Calculated properties

compound	symmetry	functional	remark	V/N [Å3/atom]	lab value
monoclinic Ag2CdSiSeTe3	Cm, No. 8	GGA-PBEsol	doubtful: it relaxed to a cell whose proportions differ from the given one's by over 8%	29.0	-
cubic Li2ZnSi	F-43m, No. 216	SevenNet-l3i5 (machine-learned potential)	-	13.9	Li2ZnSi (P-3m1): volume = 16.06 Å³/atom (diffraction)
rhombohedral BaSnO3	R-3, No. 148	HSE06	-	16.1	BaSnO3 (Pm-3m): volume = 13.87 Å³/atom (diffraction)
TaW2Ga4	C2/m	GGA-PBEsol	-	15.3	-